Computed values

AgCaLaY (P4mm, tetragonal) | WC (remark: doubtful: it includes the strain energy of another functional's geometry) | E_form -0.1 eV atom⁻¹
AuPtRuV (Pmmm, orthorhombic) | LDA (remark: doubtful: it includes the strain energy of another functional's geometry) | E_form -0.1 eV atom⁻¹
CaGe3Mg (Pmn21, orthorhombic) | r2SCAN+D3(BJ) | E_form -0.2 eV atom⁻¹
CaSn2As (P4/mmm) | RPA@r2SCAN | E_form -0.4 eV atom⁻¹
Cl6SrZn2 (C2/m, monoclinic) | SevenNet-0+D3(BJ) (machine-learned potential) | E_form -1.7 eV atom⁻¹
Cl2H2KNa3O2 (Pm, monoclinic) | PBEsol | E_form -1.6 eV atom⁻¹
IrGe (R-3m) | AM05 | E_form -0.1 eV atom⁻¹; vs measured: IrGe (Pnma): formation enthalpy = -66.21 kJ/mol, or -0.3431 eV/atom (direct synthesis calorimetry)
BOTi4 (P2/m, monoclinic) | MACE-MPA-0 (machine-learned potential) | E_form -1.1 eV atom⁻¹
CuC2N2Se2 (P-1) | rVV10 | E_form 0.3 eV atom⁻¹
CN3Ti4 (I4/mmm, tetragonal) | r2SCAN+rVV10+SOC | E_form -1.8 eV atom⁻¹
PtRh (P4/mmm, tetragonal) | PBEsol | E_form 0.0 eV atom⁻¹
chalcopyrite cadmium germanium diarsenide (I-42d, tetragonal) | AM05 | E_form -0.1 eV atom⁻¹; vs measured: formation enthalpy = -64.8 kJ/mol, or -0.168 eV/atom
AsIn3Sb2 (P63mc, hexagonal) | PBEsol | E_form -0.1 eV atom⁻¹
AsBi3Ca4K4 (I4mm, tetragonal) | r²SCAN | E_form -0.9 eV atom⁻¹
S2V3 (I4/mmm, tetragonal) | LDA | E_form -0.9 eV atom⁻¹
Se2Te (Cmmm, orthorhombic) | RPA@r2SCAN | E_form 0.1 eV atom⁻¹